Computed values

crystal  symmetry  case  experiment  functional  result
CsZn4P2As  #123  Zn-site Ga, substituted fraction x = 1/16  -  DFT-r2SCAN  lattice parameter a 4.150 angstrom; cell parameter along the c axis 10.38 angstrom; mean distance between the dopant and its 8 nearest neighbours 2.757 angstrom; per-atom volume change ΔV/V$_{0}$ 0.997 %
Cu$_{2}$CdSiS$_{4}$  Pmn2$_{1}$  Se-for-Cu substitution ($\mathrm{Se_{Cu}}$), 1 in 8  -  DFT-r2SCAN  lattice parameter a 7.747 angstrom; b-axis lattice constant 6.480 angstrom; cell parameter along the c axis 6.292 angstrom; per-atom volume change ΔV/V$_{0}$ 3.244 %
lautite (CuAsS)  -  -  a = 11.356, b = 3.754, c = 5.453 Å (diffraction, on the paper's own axes)  DFT-r2SCAN  lattice parameter a 11.34 angstrom; b-axis lattice constant 3.771 angstrom; cell parameter along the c axis 5.408 angstrom
wurtzite ZnS  P6$_{3}$mc  -  a = 3.823, c = 6.261 Å (hexagonal, 299 K)  DFT-PBEsol  lattice parameter a 3.784 angstrom; cell parameter along the c axis 6.211 angstrom
MgH$_{2}$OCl$_{2}$  Pnma  Se-for-Cl substitution ($\mathrm{Se_{Cl}}$) (4-fold site), 6.25% Se  -  DFT-r2SCAN  lattice parameter a 8.864 angstrom; b-axis lattice constant 3.653 angstrom; cell parameter along the c axis 11.38 angstrom; mean distance between the dopant and its 2 nearest neighbours 2.409 angstrom; per-atom volume change ΔV/V$_{0}$ 1.412 %
WMo$_{3}$SSe$_{7}$  P3m1  Bi-for-Mo substitution ($\mathrm{Bi_{Mo}}$) (site 1 of 3), 1 in 12  -  rVV10  lattice parameter a 3.375 angstrom; cell parameter along the c axis 26.12 angstrom; mean distance between the dopant and its 6 nearest neighbours 2.825 angstrom; per-atom volume change ΔV/V$_{0}$ 2.317 %
K$_{2}$ScTlBr$_{6}$  R3  -  -  DFT-r2SCAN  lattice parameter a 7.947 angstrom; cell parameter along the c axis 20.10 angstrom
Ba2MgPtO6  Fm-3m  Sn substituting for Mg, 1 in 4  -  DFT-r2SCAN  lattice parameter a 8.110 angstrom; mean distance between the dopant and its 6 nearest neighbours 2.043 angstrom; per-atom volume change ΔV/V$_{0}$ 0.877 %